{"formula": "Mg3Ir", "sg": "P63/mmc, #194", "case": "ε_biax = +4.5% in the (0001) plane", "xc": "PET-OMat-S (machine-learned potential)", "volume [Å³/atom]": 20.1, "experimental value": "unstrained Mg3Ir (P63/mmc): volume = 18.43 Å³/atom (diffraction)"}